First-principles data

compound & symmetry & case & theory & remark & magnetic moment per atom [μB/atom] & expt. \\
\hline
MnIrCoAl & F$\bar{4}$3m & - & r2SCAN-L & - & 1.0 & - \\
FeNi2 & P-62m & - & HSE & doubtful: the cells may be in different spin or electronic states, so their differences needn't come from the stated change & 1.5 & FeNi2 (alloy, Fm-3m): saturation moment per atom = 1.444 μB (2 K, SQUID) \\
FeCo10Ni & Pmm2 & - & HSE & doubtful: the cell isn't fully relaxed & 2.0 & - \\
CsGdTe4 & P4/nbm & (100) surface, 13.5 Å film & r²SCAN & - & 1.2 & - \\
ZrTiAs & - & thin film exposing the (100) face, ca. 8 Å thick, outermost titanium exchanged for vanadium & r²SCAN & doubtful & 0.4 & - \\
Mn$_{2}$IrAl(110) surface & F$\bar{4}$3m & t$_{film}$ = 6.2 Å & HSE & - & 2.1 & - \\
CoCrP2 & P21/m & (010) surface, 7.7 Å film & r²SCAN & - & 0.4 & - \\
Cd$_{2}$CuP$_{2}$O$_{8}$(001) surface & P$\bar{1}$ & t$_{film}$ = 19.5 Å & GGA-PBEsol & - & 0.1 & - \\
MnPd2In & Fm-3m & (110) surface, 4.5 Å film & GGA-PBEsol & - & 1.1 & - \\
half-Heusler ErPdBi & - & - & r²SCAN & - & 1.0 & - \\
Fe$_{5}$O$_{8}$(100) surface & C2/m & t$_{film}$ = 4.8 Å & LDA+U & - & 1.7 & - \\
BaY$_{3}$Ru & - & thin film exposing the (001) face, approximately 13 Å thick, indexed in the ordered unit cell, with La on the outermost Ba sites & vdW-DF-cx & doubtful: the run may have ended in a false, metastable or unconverged electronic or spin state & 0.0 & - \\